1. elpasolite-type Cs$_{2}$NaAlF$_{6}$: hybrid DFT (HSE06) V/N 16.3 Å³/atom [measured: Cs2NaAlF6 (R-3m): volume = 16.42 Å³/atom (diffraction)]
2. chalcopyrite magnesium silicon diphosphide: PBEsol+D3(BJ) V/N 20.2 Å³/atom [measured: volume = 20.65 Å³/atom (diffraction)]
3. wurtzite cadmium monoxide (space group #186), initial space group Cmc21: SevenNet-0 (machine-learned potential) V/N 17.0 Å³/atom [measured: CdO (Fm-3m): volume = 12.95 Å³/atom (diffraction)]
4. RaMgPH (space group P3m1): rVV10+SOC V/N 23.0 Å³/atom
5. Li$_{3}$ClI$_{2}$ (space group #44), (001) plane strained biaxially by +0.75%: PET-OMat-S+D3(BJ) (machine-learned potential) V/N 26.6 Å³/atom
6. CuCdVO$_{4}$ (space group #63): DFT (LDA) V/N 12.0 Å³/atom [measured: volume = 12.72 Å³/atom (diffraction)]
7. TeOBr$_{2}$I$_{2}$ (space group #12): r2SCAN+rVV10 V/N 30.0 Å³/atom
8. B$_{4}$PAsSb$_{2}$ (space group #38), (010) plane strained biaxially by +0.75%: DFT (PBEsol) V/N 15.3 Å³/atom
9. NiGe2 (space group Pnnm): DFT (PBEsol) V/N 15.1 Å³/atom
10. MoPt$_{2}$Co (space group #123): OFR2 V/N 14.1 Å³/atom
11. MgZn$_{2}$O$_{3}$ (space group #164): mBEEF V/N 9.7 Å³/atom
12. MgNdPtGe$_{2}$ (space group #119): PET-OMat-S (machine-learned potential) V/N 19.8 Å³/atom
13. TiIrSi$_{2}$ (space group #26): optPBE-vdW V/N 14.6 Å³/atom
14. Ti$_{2}$C (dititanium carbide) (space group #164): PET-OMAD-S (machine-learned potential) V/N 13.0 Å³/atom
15. RbMgCl$_{3}$ (rubidium magnesium trichloride) (space group #221), (110) plane strained biaxially by +0.5%: r2SCAN+D4 V/N 25.0 Å³/atom [measured: unstrained RbMgCl3 (P63/mmc): volume = 25.54 Å³/atom (diffraction)]
16. SrPdAs (space group #63): DFT (PBEsol) V/N 23.1 Å³/atom